{"formula": "FeSe", "sg": "Cmme", "xc": "rev-vdW-DF2", "average volume per atom [Å3/atom]": 18.3, "measured": "FeSe (P4/nmm): volume = 19.66 Å³/atom (295 K, diffraction)"}